Computed values

We ran M06-SX on Sn substituting for Al (Sn_{Al}) in Al₂SrSe₄ (space group Cccm, no. 66) (sublattice concentration 1/16) and found that its calculated largest Eg near the Fermi energy is 1.832 eV, its calculated energy gap between occupied and unoccupied states is 0.986 eV, its total spin magnetic moment of the cell is 1 μB and its maximum local spin moment is 0.197 μB.
As measured, SiO2 (α-quartz, P3121) has a band gap of 8.9 eV. When alpha-cristobalite silicon dioxide (space group P4₁2₁2, no. 92) is calculated with HLE17, the calculated largest Eg near the Fermi energy is 6.989 eV and the calculated energy gap between occupied and unoccupied states is 6.989 eV.
When a neutral Se monovacancy (V_{Se}) in ScSeS (space group P1̄, no. 2) (36 atoms/cell) is calculated with hybrid DFT (HSE06), the calculated largest Eg near the Fermi energy is 1.872 eV and the calculated energy gap between occupied and unoccupied states is 1.872 eV.
Measurements on WO3 (P6/mmm) find a band gap of 2.81 eV (nanostructure, UV-vis diffuse reflectance). We ran SCAN+rVV10 on h-tungstic oxide (space group P6/mmm, no. 191) and found that its calculated largest Eg near the Fermi energy is 0.921 eV and its calculated energy gap between occupied and unoccupied states is 0.921 eV.
We ran OFR2 on Al₂ZnGeN₄ (space group I4̄2m, no. 121) and found that its calculated largest Eg near the Fermi energy is 2.867 eV and its calculated energy gap between occupied and unoccupied states is 2.867 eV.
We ran DD-RSH-CAM on Be substituting for Mg (Be_{Mg}) (site 2 of 2) in Zn₃Cd₃Mg₂S₈ (space group Pm, no. 6) (sublattice concentration 1/4) and found that its calculated largest Eg near the Fermi energy is 3.538 eV and its calculated energy gap between occupied and unoccupied states is 3.538 eV.
When P substituting for Te in Ag2SnSe2Te (space group Cm) (1 in 6) is calculated with hybrid DFT (HSE06), the calculated largest Eg near the Fermi energy is 0.763 eV and the calculated energy gap between occupied and unoccupied states is 0.000 eV.
When As substituting for O (As_{O}) in Hf₂N₂O (space group I4/mmm, no. 139) (sublattice concentration 1/5) is calculated with revPBE0 (remark: doubtful), the calculated largest Eg near the Fermi energy is 1.470 eV and the calculated energy gap between occupied and unoccupied states is 1.470 eV.
When K₂Te₅ (space group C2/m, no. 12) is calculated with hybrid DFT (HSE06), the calculated largest Eg near the Fermi energy is 0.849 eV and the calculated energy gap between occupied and unoccupied states is 0.849 eV.
Measurements on undoped GeSe2 (amorphous) find an optical gap of 2.2 eV (optical absorption). We ran DSH on C substituting for Ge (C_{Ge}) in germanium(IV) selenide (space group I4̄2d, no. 122) (sublattice concentration 1/10) and found that its calculated largest Eg near the Fermi energy is 2.998 eV and its calculated energy gap between occupied and unoccupied states is 2.998 eV.
When a neutral S-on-Se antisite in Ge3SSeTe (space group Cm) (24-atom cell) is calculated with DFT (LDA), the calculated largest Eg near the Fermi energy is 0.334 eV and the calculated energy gap between occupied and unoccupied states is 0.334 eV.
When Al₇NAs₆ (space group R3, no. 146) is calculated with revM06, the calculated largest Eg near the Fermi energy is 3.664 eV and the calculated energy gap between occupied and unoccupied states is 3.664 eV.
We ran evGW0@PBEsol on Ni₃Rb₂S₄ (space group Fmmm, no. 69) and found that its calculated largest Eg near the Fermi energy is 1.878 eV and its calculated energy gap between occupied and unoccupied states is 1.878 eV.
We ran hybrid DFT (HSE06) on Al substituting for Cd (site 1 of 5) in Cd5ZnS6 (space group Pm) (1 in 20) and found that its calculated largest Eg near the Fermi energy is 2.103 eV and its calculated energy gap between occupied and unoccupied states is 0.000 eV.
When FeSeS (space group P21/c) is calculated with hybrid DFT (HSE06), the calculated largest Eg near the Fermi energy is 2.243 eV and the calculated energy gap between occupied and unoccupied states is 2.243 eV.
We ran hybrid DFT (HSE06) on Si substituting for As in RbAu2AsS4 (space group I222) (1 in 4) and found that its calculated largest Eg near the Fermi energy is 1.948 eV and its calculated energy gap between occupied and unoccupied states is 0.000 eV.
When Ca substituting for Mg (Ca_{Mg}) in HfMgN₂ (space group I4₁/amd, no. 141) (Ca doping level: 25%) is calculated with DFT (r2SCAN), the calculated largest Eg near the Fermi energy is 0.983 eV and the calculated energy gap between occupied and unoccupied states is 0.983 eV.
When a neutral Na vacancy in Na2CrO4 (space group I-42m) (28-atom cell) is calculated with DFT (LDA), the calculated largest Eg near the Fermi energy is 2.900 eV and the calculated energy gap between occupied and unoccupied states is 0.000 eV.
We ran r²SCAN+SOC on Al substituting for Cd (Al_{Cd}) (site 2 of 2) in ZnCdMg₂S₄ (space group P3m1, no. 156) (sublattice concentration 1/6) and found that its calculated largest Eg near the Fermi energy is 2.012 eV and its calculated energy gap between occupied and unoccupied states is 0.000 eV.
We ran DD-PBE0 on Ga substituting for Al (Ga_{Al}) (site 2 of 4) in Al₆N₅As (space group R3, no. 146) (sublattice concentration 1/12) and found that its calculated largest Eg near the Fermi energy is 3.355 eV and its calculated energy gap between occupied and unoccupied states is 3.355 eV.
When NbKRb₂O₄ (space group I4̄2m, no. 121) is calculated with DD-RSH-CAM, the calculated largest Eg near the Fermi energy is 7.253 eV and the calculated energy gap between occupied and unoccupied states is 7.253 eV.
In the lab, undoped YVO4 (I41/amd) shows an optical gap of 4.0 eV (approximate absorption edge). When Li substituting for vanadium (Li_{V}) in scheelite-type yttrium vanadate (sublattice concentration 1/8) is calculated with HSEsol, the calculated largest Eg near the Fermi energy is 2.688 eV, the calculated energy gap between occupied and unoccupied states is 2.688 eV, the total spin magnetic moment of the cell is 4 μB and the maximum local spin moment is 0.801 μB.
Experiment gives CuInS2 (chalcopyrite, I-42d) a band gap of 1.5 eV. We ran r²SCAN+D3(BJ)-ATM on CuAu-ordered copper indium disulfide (space group P4̄m2, no. 115) and found that its calculated largest Eg near the Fermi energy is 0.324 eV and its calculated energy gap between occupied and unoccupied states is 0.324 eV.
We ran PBE0 on Te substituting for Br (Te_{Br}) (1-fold site) in InMgBr₃ (space group Pnma, no. 62) (Te doping level: 4.17%) (remark: doubtful) and found that its calculated largest Eg near the Fermi energy is 1.363 eV.